Within PET-OMAD-S (machine-learned potential), sodium tetrathioarsenate (Na₃AsS₄) (space group I4̄2m, No. 121) (remark: doubtful: it relaxed to a cell whose proportions differ from the given one's by over 8%) is found to have an elastic stiffness constant C44 of 10.53 GPa, a Poisson's ratio from the Hill-averaged bulk and shear moduli of 0.360, a longitudinal acoustic velocity (polycrystalline average) of 3.886 km s⁻¹, a transverse elastic wave velocity in the polycrystal of 1.818 km s⁻¹ and a θ_D^el of 204.1 K.
Within r²SCAN, K₃SiF₇ (space group P4/mbm, No. 127) is found to have a mean atomic volume of 15 Å^3/atom.
Ge₁₃SiC₂ (space group Cm, No. 8) (uniaxial strain ∥ [001]: -2%) was studied in r²SCAN, where its E_strained − E_unstrained equals 3.866 meV atom⁻¹ and its axial stress under uniaxial loading (tensile positive) equals -3.257 GPa.
Lu₃O (space group P6₃/mcm, No. 193) ((101̄0) in-plane biaxial strain of +1.6%) was studied in PBEsol, where its mean atomic volume equals 21 Å^3/atom.
Within SevenNet-l3i5 (machine-learned potential), AgAu₈ (space group I4/mmm, No. 139) is found to have a VRH shear modulus G of 12.11 GPa, a modulus of elasticity (Hill average) of 35.23 GPa, an elastic stiffness constant C11 of 146.0 GPa, an elastic stiffness constant C12 of 121.8 GPa, an elastic stiffness constant C13 of 122.5 GPa and an elastic stiffness constant C33 of 145.9 GPa.
Within PBEsol, chalcopyrite silver indium disulfide is found to have a mean atomic volume of 24 Å^3/atom. Experimentally, it has a volume of 24.16 Å³/atom (diffraction).
Ga₄Sb₃As₇ (space group R3, No. 146) was studied in MACE-MPA-0 (machine-learned potential), where its E_f equals -0.1 eV per atom.
TiCu₂Se₂Te (space group Imm2, No. 44) ((001) in-plane biaxial strain of -3%) was studied in LDA (remark: doubtful: the gap is so narrow that the bands may be inverted), where its electron effective mass equals 0.91 m_0.
PdPtSn2S6 (space group Cm) was studied in HSE06, where its calculated smallest direct gap equals 2.325 eV.
Within r²SCAN, ZnCd₂MgTe₄ (space group R3m, No. 160) ((0001) in-plane biaxial strain of -0.75%) is found to have a mean atomic volume of 33 Å^3/atom.
Hf₄Se₇Te (space group P3m1, No. 156) was studied in r2SCAN+D3(BJ), where its D(E) averaged from about 0.4 eV below to about 0.4 eV above E_F equals 0.153 states/eV per atom.
Within rVV10, tetragonal BiOI (space group P4/nmm) is found to have a mean atomic volume of 25 Å^3/atom. Experiment gives it a volume of 24.16 Å³/atom (diffraction).
TeOBr₄ (space group I4/m, No. 87) was studied in r2SCAN+rVV10, where its m_h* (harmonic average over directions) equals 1.970 m_0.
ZrSrSb (space group I4/mmm, No. 139) ((001) in-plane biaxial strain of +2.4%) was studied in r²SCAN, where its mean atomic volume equals 31 Å^3/atom.
Within PBEsol, Zr₃Se (space group Cmcm, No. 63) (uniaxial strain ∥ [010]: +4.5%) is found to have a D(E) averaged from about 0.2 eV below to about 0.2 eV above E_F of 0.758 states/eV per atom, an E_strained − E_unstrained of 16.60 meV atom⁻¹ and an axial stress under uniaxial loading (tensile positive) of 5.301 GPa.
MnVBaP₂ (space group C2, No. 5) was studied in PBEsol, where its net spin moment equals 0.4 μ_B/atom.